Computed values

- ordered In<sub>0.5</sub>Al<sub>1.5</sub>O<sub>3</sub> in #146, neutral interstitial Li, 40-atom supercell, elemental reference states: MACE-MPA-0 (machine-learned potential) ΔE<sub>f</sub> 0.06 eV
- YSc2In2N5 in C2/m, (100) surface, 18.7 Å film: SevenNet-l3i5+D3(BJ) (machine-learned potential) surface energy per unit area 2.03 J/m²
- TaInS<sub>2</sub>Se<sub>2</sub> in #6, 2D sheet, 3 monolayers: HSE06 calculated minimum direct band gap 0.510 eV
- Bi<sub>2</sub>Sb<sub>2</sub>STe<sub>5</sub> in #6, 2D sheet, 2 monolayers: PBE+D3(BJ) (remark: doubtful) IP 5.20 eV
- RuWO<sub>4</sub> in #65, substitutional N impurity at the O site (next to 2 Ru and 1 W), -2% biaxial strain in the (010) plane ({110} in the parent tetragonal cell), 1/16 doping: PBE density of states N(E) averaged over approximately E<sub>F</sub> ± 0.4 eV 0.444 states/eV per atom
- hexagonal close-packed Ni(0001) slab, 4.1-Å-thick slab: PBE surface energy per unit area 1.82 J/m² [experimental value: Ni (Fm-3m): mean surface energy 1.94 J/m² (at melting point, in vacuum, zero creep)]
- wolframite-type WNiO<sub>4</sub>: PBEsol unit-cell edge length a 4.530 Å, unit-cell parameter b 5.626 Å, lattice parameter c 4.893 Å, crystal density 8.163 g/cc, average distance from each atom to its closest neighbor 1.877 Å, ∠(a, c) of the conventional cell 90.14 degrees [experimental value: a = 4.599, c = 4.907 Å (monoclinic wolframite, diffraction, on the paper's own axes)]
- Sn<sub>3</sub>AlWTi in #9: revTPSS (remark: doubtful: it includes the strain energy of another functional's geometry) formation energy referenced to the Fdd2 phases of TiWSn<sub>4</sub> and TiWAl<sub>4</sub> 15.85 meV atom⁻¹
- Co2ZrSi2 in I4/mmm: PBEsol atomic volume 13.1 A^3/atom
- Ni2GeSi in P21/m, (010) surface, 5.1 Å film: PBEsol surface energy per unit area 1.87 J/m²
- AgS in #15: PBEsol E<sub>f</sub> -0.01 eV atom⁻¹
- wurtzite MgTe in P63mc, Sb substituting for Te, 1 in 18: PBE (remark: doubtful: it includes the strain energy of another functional's geometry) substitution energy E<sub>sub</sub> 2.42 eV
- GaInSeTe in #156: PBE+D3(BJ) second-order elastic constant C<sub>44</sub> 10.09 GPa
- WGeSi, slab model of the (110) surface, about 9 Å thick, with platinum in place of the outermost germanium: LDA work function Φ 5.38 eV
- ordered ZnS<sub>0.8</sub>Se<sub>0.2</sub> in #160, substitutional In impurity at the Zn site (site 4 of 5), substitution level 1/20: revTPSS (remark: doubtful: the moment doesn't fit the electron count, so bands are partly filled on this k-mesh) total magnetic moment per cell 0.712 μ_B, maximum local spin moment 0.155 μ_B
- MgZnSe2 in P-4m2, In substituting for Mg, 1 in 8: PBE unit-cell edge length a 4.162 Å, lattice parameter c 5.936 Å, mean dopant–neighbour distance over the 4 closest atoms 2.723 Å, relative change in mean atomic volume 2.050 %